Computed values

DFT (r2SCAN) gives hcp scandium an EFG Vzz (Sc) of 0.06 ×10²¹ V/m², an EFG asymmetry parameter η at the Sc site of 0.00, a magnitude of e²qQ/h at the Sc site of 0.313 MHz and a highest ν_NQR(Sc) of 0.067 MHz. Experimentally, it has a quadrupole coupling of 2.02 MHz (for Sc, for ⁴⁵Sc, at 293 K, by nuclear magnetic resonance, on a polycrystal).